First-principles data

Formula & Space group & System & Functional & Remark & Result & experimental value \\
\hline
tetragonal BaSrHfZrO$_6$ & No. 82 & Nb-for-Zr substitution (Nb$_{\mathrm{Zr}}$), 1 of 4 replaced & GGA-PBE & doubtful: the moment doesn't fit the electron count, so bands are partly filled on this k-mesh & calculated widest gap near the Fermi level 3.200 eV; calculated gap between filled and empty levels 0.000 eV & - \\
rhombohedral B$_2$CSe & No. 160 & neutral Se vacancy (V$_{\mathrm{Se}}$), supercell size: 28 atoms & HSE06 hybrid DFT & - & calculated widest gap near the Fermi level 2.296 eV; calculated gap between filled and empty levels 2.296 eV & - \\
HfSe2 & - & Br substituting for Se in a sheet, 12.5% Br & GGA-PBE & - & calculated widest gap near the Fermi level 0.453 eV; calculated gap between filled and empty levels 0.000 eV & - \\
tetragonal gallium aluminum arsenide Ga$_4$AlAs$_5$ & No. 82 & - & rSCAN & - & calculated widest gap near the Fermi level 1.217 eV; calculated gap between filled and empty levels 1.217 eV & Al0.2Ga0.8As (alloy, F-43m): band gap = 1.7 eV (film, host layers of quantum well solar cell) \\
hexagonal copper indium gallium oxide Cu$_2$InGaO$_4$ & No. 187 & - & PBE+U & - & calculated widest gap near the Fermi level 0.429 eV; calculated gap between filled and empty levels 0.429 eV & - \\
monoclinic PbSi$_5$C$_6$ & No. 6 & neutral Si vacancy (V$_{\mathrm{Si}}$) (site 3 of 5), supercell size: 24 atoms & HSE06@PBE & doubtful: the cell, or its vacuum, may be too small for this result & calculated widest gap near the Fermi level 0.854 eV; calculated gap between filled and empty levels 0.854 eV & - \\
rhombohedral SnSi$_5$C$_6$ & No. 146 & N-for-C substitution (N$_{\mathrm{C}}$) (site 4 of 4), 1 of 12 replaced & GGA-PBE & - & calculated widest gap near the Fermi level 2.386 eV; calculated gap between filled and empty levels 0.000 eV & - \\
monoclinic Na$_2$LiN$_3$O$_6$ & No. 8 & neutral N vacancy (V$_{\mathrm{N}}$) (2-fold site), supercell size: 24 atoms & HSE06@PBE & doubtful & calculated widest gap near the Fermi level 2.659 eV & - \\
γ-CuI & No. 216 & Te-for-I substitution (Te$_{\mathrm{I}}$), 1 of 16 replaced & DFT-LDA & - & calculated widest gap near the Fermi level 0.927 eV; calculated gap between filled and empty levels 0.000 eV & undoped CuI (F-43m): band gap = 2.95 eV \\
tetragonal HfGeO$_4$ & No. 88 & neutral Hf vacancy (V$_{\mathrm{Hf}}$), supercell size: 24 atoms & HSE06@PBE & - & calculated widest gap near the Fermi level 5.673 eV; calculated gap between filled and empty levels 5.673 eV & - \\
2H-MoTe$_2$ & - & Fe-for-Mo substitution (Fe$_{\mathrm{Mo}}$), -2% (0001) epitaxial strain, dopant fraction 1/8 & GGA-PBE & - & calculated widest gap near the Fermi level 0.662 eV; calculated gap between filled and empty levels 0.000 eV & undoped MoTe2 (2H, P63/mmc): band gap = 1.0 eV \\
rhombohedral Ba$_2$CuO$_2$Br & No. 166 & neutral O vacancy (V$_{\mathrm{O}}$), supercell size: 24 atoms & GGA-PBE & - & calculated widest gap near the Fermi level 1.191 eV; calculated gap between filled and empty levels 1.191 eV & - \\
SnPtS4 & P-3m1 & - & PBE0 & - & calculated widest gap near the Fermi level 2.284 eV; calculated gap between filled and empty levels 2.284 eV & - \\
cubic magnesium zinc aluminum oxide MgZnAl$_4$O$_8$ & No. 216 & - & GGA-PBE & - & calculated widest gap near the Fermi level 4.521 eV; calculated gap between filled and empty levels 4.521 eV & - \\
rhombohedral MgCdSnSiO$_6$ & No. 146 & neutral Cd-on-Sn antisite defect (Cd$_{\mathrm{Sn}}$), supercell size: 70 atoms & WC & - & calculated widest gap near the Fermi level 2.038 eV; calculated gap between filled and empty levels 0.292 eV & - \\
In2Ga3N5 & R3m & neutral Li interstitial, 30-atom cell & r2SCAN+rVV10 & - & calculated widest gap near the Fermi level 0.642 eV; calculated gap between filled and empty levels 0.000 eV & In2Ga3N5 (alloy, P63mc): band gap = 2.05 eV (film, optical transmission) \\
cubic barium titanium manganese oxide Ba$_2$TiMnO$_6$ & No. 225 & Na-for-Ba substitution (Na$_{\mathrm{Ba}}$), 1 of 8 replaced & GGA-PBEsol & not the ground state & calculated widest gap near the Fermi level 0.807 eV; calculated gap between filled and empty levels 0.000 eV & - \\
luzonite-type Ga3InP4 & P-43m & - & GGA-PBEsol & - & calculated widest gap near the Fermi level 1.167 eV; calculated gap between filled and empty levels 1.167 eV & - \\
ScSbTe3 & - & Pb substituting for Sc in a sheet, 1 in 4 & GGA-PBEsol & - & calculated widest gap near the Fermi level 0.559 eV; calculated gap between filled and empty levels 0.000 eV & - \\
sillimanite (Al$_2$SiO$_5$) & No. 62 & - & DFT-LDA & - & calculated widest gap near the Fermi level 5.074 eV; calculated gap between filled and empty levels 5.074 eV & band gap = 9.1 eV (single crystal, XPS valence edge plus core-level electron energy loss onset) \\
cubic Cd$_4$Te$_3$Se & No. 215 & P-for-Se substitution (P$_{\mathrm{Se}}$), 1 of 4 replaced & rSCAN & - & calculated widest gap near the Fermi level 0.984 eV; calculated gap between filled and empty levels 0.000 eV & - \\
cubic titanium oxide TiO$_2$ & No. 227 & - & B3LYP & - & calculated widest gap near the Fermi level 5.159 eV; calculated gap between filled and empty levels 5.159 eV & TiO2 (anatase, I41/amd): band gap = 3.2 eV (bulk value) \\
cubic Cd$_4$Se$_3$S & No. 215 & Ga-for-Cd substitution (Ga$_{\mathrm{Cd}}$), 1 of 16 replaced & GGA-PBEsol & - & calculated widest gap near the Fermi level 0.490 eV; calculated gap between filled and empty levels 0.000 eV & - \\
trigonal ZrSiC$_2$ & No. 156 & neutral Zr-on-Si antisite defect (Zr$_{\mathrm{Si}}$) (site 1 of 3), supercell size: 36 atoms & RPBE & - & calculated widest gap near the Fermi level 0.670 eV; calculated gap between filled and empty levels 0.670 eV & - \\
SnSiO4 & Cmmm & under +1.5% of biaxial strain in the (001) plane ({001} on the underlying tetragonal axes) & DFT-LDA & - & calculated widest gap near the Fermi level 1.637 eV; calculated gap between filled and empty levels 1.637 eV & - \\
trigonal Ga$_4$TeSe$_2$S & No. 156 & In-for-Ga substitution (In$_{\mathrm{Ga}}$) (site 1 of 4), 1 of 16 replaced & HSE06@PBE & - & calculated widest gap near the Fermi level 0.764 eV; calculated gap between filled and empty levels 0.764 eV & - \\
rutile SnO$_2$ & - & - & r2SCANh & - & calculated widest gap near the Fermi level 2.094 eV; calculated gap between filled and empty levels 2.094 eV & band gap = 3.6 eV (tetragonal) \\
Ge$_2$PBr & - & I-for-Br substitution (I$_{\mathrm{Br}}$) in a sheet, 1 of 8 replaced & HSE06@PBE & - & calculated widest gap near the Fermi level 1.522 eV; calculated gap between filled and empty levels 1.522 eV & - \\
sphalerite (ZnS) & - & Sb-for-S substitution (Sb$_{\mathrm{S}}$), 1 of 16 replaced & GGA-PBE & - & calculated widest gap near the Fermi level 1.798 eV; calculated gap between filled and empty levels 0.000 eV & ZnS (sphalerite, F-43m): band gap = 3.8 eV (p-type) \\
orthorhombic Al$_6$P$_2$AsSb$_3$ & No. 25 & Cd-for-Al substitution (Cd$_{\mathrm{Al}}$) (site 5 of 6), 1 of 24 replaced & PW91 & doubtful & calculated widest gap near the Fermi level 0.550 eV & - \\
VOCl & Pmmn & neutral Ar interstitial, under +1.5% of biaxial strain in the (001) plane, 24-atom cell & r2SCAN+D3(BJ)-ATM & - & calculated widest gap near the Fermi level 0.267 eV; calculated gap between filled and empty levels 0.267 eV & undoped VOCl (Pmmn): band gap = 2.0 eV \\
monoclinic copper phosphide CuP$_2$ & No. 14 & Ag-for-Cu substitution (Ag$_{\mathrm{Cu}}$), 1 of 8 replaced & GGA-PBEsol & - & calculated widest gap near the Fermi level 0.732 eV; calculated gap between filled and empty levels 0.732 eV & undoped CuP2 (P21/c): band gap = 1.51 eV (optical absorption edge at room temperature) \\